We ran r²SCAN on Be2MgTe3 [Cmc2_1] and found that its volume is 26.0 A^3/atom.

When AlGa2F7 [Cmcm] is calculated with r²SCAN+rVV10, the volume is 11.5 A^3/atom.

We ran r²SCAN on SnSbF5 [Cc] and found that its volume is 17.0 A^3/atom.

We ran r²SCAN on Ti3Si2N6 [R-3m] and found that its volume is 10.1 A^3/atom.

We ran r²SCAN+rVV10 on K2VSbSe2S3 [P21] and found that its volume is 28.8 A^3/atom.

When Mo12Ge12Si12H [Pm] (without spin polarization) is calculated with r²SCAN, the volume is 14.6 A^3/atom.

When Nb3HC2O [P-3m1] is calculated with r²SCAN, the volume is 10.9 A^3/atom.

When lithium phosphate [I-42m] is calculated with r²SCAN, the volume is 9.6 A^3/atom. As measured, Li3PO4 (Pnma) has a volume of 9.83 Å³/atom (diffraction).

When PaInRa2O6 [P-3m1] is calculated with r²SCAN, the volume is 17.1 A^3/atom.

When NaBa2La5Zn16Al8 [P4/mmm] is calculated with r²SCAN+rVV10, the volume is 21.7 A^3/atom.

When Ga3In8Pd2Ni26MgN8 [Pm] is calculated with r²SCAN, the volume is 11.8 A^3/atom.

We ran r²SCAN on RhPt3Sb4 [P-3m1] and found that its volume is 20.4 A^3/atom.